{"formula": "Y2GaInN4", "sg": "R3m", "xc": "HSE06", "calculated band gap [eV]": 1.7}
{"formula": "Zn3CdCsAs3", "sg": "Pmm2", "xc": "PBEsol", "energy of formation [eV per atom]": -0.2}
{"formula": "open-framework Si (Si24)", "case": "+0.5% equibiaxial strain in (010)", "observed": "unstrained Si (Fd-3m): volume = 20.02 Å³/atom (298 K, diffraction)", "xc": "LDA", "volume [Å³ per atom]": 21}
{"formula": "Bi2In3", "sg": "P-3m1", "xc": "PBEsol+D3", "density of states within about 0.2 eV of the Fermi level [states/eV per atom]": 0.387}
{"formula": "Sn2InFe3", "sg": "P6/mmm", "xc": "optPBE-vdW", "remark": "not the ground state", "calculated band gap [eV]": 0.0}
{"formula": "TiVSiC3", "sg": "P3m1", "case": "+3.6% [11-20]/[1-100] shear strain", "xc": "PBEsol+DMFT", "largest lasting moment of a d shell in the paramagnet [μB]": 0.138, "largest instantaneous moment of a d shell [μB]": 1.659, "mass enhancement of the quasiparticles": 1.112}
{"formula": "AlIn2N3", "sg": "P3m1", "case": "under uniaxial strain of -1% in the [0001] direction", "xc": "AM05", "energy relative to the unstrained cell [meV/atom]": 1.200, "uniaxial stress, positive in tension [GPa]": -2.662}
{"formula": "Ag2SiS3", "sg": "Imm2", "observed": "Ag2SiS3 (monoclinic, P21/c): density = 4.3988 g/cm³ (calculated from X-ray cell)", "xc": "r2SCAN", "lattice constant a [Å]": 3.617, "lattice constant b [Å]": 11.46, "lattice constant c [Å]": 6.120, "density [g/cm³]": 4.452, "mean distance to the nearest neighbour [Å]": 2.263, "mean distance from Si to its 4 nearest neighbours [Å]": 2.170}
{"formula": "CaPdAuP2", "sg": "I-4m2", "xc": "PBEsol", "resistivity at 300 K [μΩ cm]": 34}
{"formula": "AgAuPd", "sg": "I4mm", "xc": "optB88-vdW", "resistivity times mean free path, ρλ (in the basal plane) [10⁻¹⁶ Ω m²]": 8.814, "resistivity times mean free path, ρλ (along c) [10⁻¹⁶ Ω m²]": 12.48}
{"formula": "Sn2GeSiO8", "sg": "Cmmm", "xc": "HSE06", "calculated smallest direct gap [eV]": 3.452}
{"formula": "WNb3Ta4", "sg": "P4/mmm", "xc": "PBEsol", "density of states within about 0.2 eV of the Fermi level [states/eV per atom]": 1.248, "shear modulus (Hill average) [GPa]": 58.22, "Young's modulus (Hill average) [GPa]": 159.8, "elastic constant C11 [GPa]": 299.8, "elastic constant C12 [GPa]": 163.9, "elastic constant C13 [GPa]": 164.8}
{"formula": "NbHfC2", "sg": "P-6m2", "xc": "PBEsol+DMFT", "calculated band gap [eV]": 0.0}
{"formula": "SrHfSi2O7", "sg": "Cmcm", "xc": "TASK", "remark": "doubtful", "hole mass (harmonic mean over directions) [m_e]": 4.395}
{"formula": "Cd7S4Te3", "sg": "Imm2", "xc": "Stillinger-Weber (force field)", "shear modulus (Hill average) [GPa]": 28.64, "Young's modulus (Hill average) [GPa]": 72.42, "highest zone-centre vibration of the computed cell [cm⁻¹]": 365.2, "Poisson's ratio (Hill average)": 0.264, "longitudinal speed of sound in a polycrystal [km/s]": 4.065, "transverse speed of sound in a polycrystal [km/s]": 2.301}
{"formula": "Pb2Na2S3", "sg": "C2/m", "case": "under uniaxial strain of -0.75% in the [001] direction", "xc": "PET-OMAD-S (machine-learned potential)", "volume [Å³ per atom]": 28}